According to HSE06@PBE, monoclinic aluminum tantalate (AlTaO₄) in P2/c has a calculated smallest direct gap of 5.767 eV. At the DFT (LDA) level, 4H-silicon carbide (remark: without LO-TO splitting) shows a highest zone-center phonon frequency of 918 cm⁻¹. Experimentally, SiC (3C (zinc blende), F-43m) has a highest zone-centre phonon of 797.5 cm⁻¹ (292 K, FTIR reflectance). At the PBE+rVV10L level, tetragonal ordered Hf₀.₅Zr₀.₅O₂ in P4̄m2 shows a formation energy of -3.55 eV per atom. According to DFT (r2SCAN), beta-strontium bromide has a bulk modulus of 32 GPa.